ZrSn2SSe5 [P3m1], on the lattice of TiSn2SSe5 | rVV10 (remark: without LO-TO splitting) | highest zone-center phonon 304 cm-1
trigonal Ba3CdTa2O9 [P-3m1, No. 164] | PBEsol | volume 14.3 Å³/atom
rhombohedral BaTiO3 [R-3, No. 148] | HSE06+BSE | binding energy of the lowest direct exciton 0.993 eV | energy of the lowest bright exciton 4.354 eV | refractive index at 589 nm with excitons 2.227 [experimental value: BaTiO3 (perovskite): refractive index 2.4 (optical)]
WC-type MoP, under biaxial strain of +0.5% in the (0001) plane | OFR2 | density of states within about 0.2 eV of the Fermi level 0.410 states/eV per atom | mean Fermi velocity 5.919 10⁵ m/s | energy relative to the unstrained cell 0.766 meV/atom | mean in-plane stress, positive in tension 1.927 GPa
hexagonal Mo2CP [P63/mmc, No. 194] | PBEsol | volume 12.3 Å³/atom
monoclinic AgAl2S3I [Cm, No. 8], with the lattice vectors of AgGa2S3I | HSE06 | calculated band gap 2.84 eV
rhombohedral InSbO3 [R3m, No. 160], at a pressure of 1.5 GPa | r²SCAN | change in volume -1.856 %
orthorhombic InSbTe3 [Cmc21, No. 36] | r2SCAN+D3(BJ) (remark: without LO-TO splitting) | highest zone-center phonon 182 cm-1
tetragonal BaZrN2 [P4/nmm, No. 129], at a pressure of 12 GPa | PBEsol (remark: doubtful) | static dielectric constant 28.4
tetragonal EuC2 [I4/mmm, No. 139] | SevenNet-0 (machine-learned potential) (remark: without LO-TO splitting) | highest zone-center phonon 1798 cm-1 [experimental value: EuC2 (C2/c): highest zone-centre phonon 1837 cm⁻¹ (powder, Raman)]
monoclinic Na2CaSnSTe3 [Cm, No. 8], biaxially strained by +3% in the (100) plane, cell otherwise fixed | r²SCAN | static dielectric constant 7.1
NbAu3 [P4/mmm] | PET-OMat-S (machine-learned potential) | volume 17.9 Å³/atom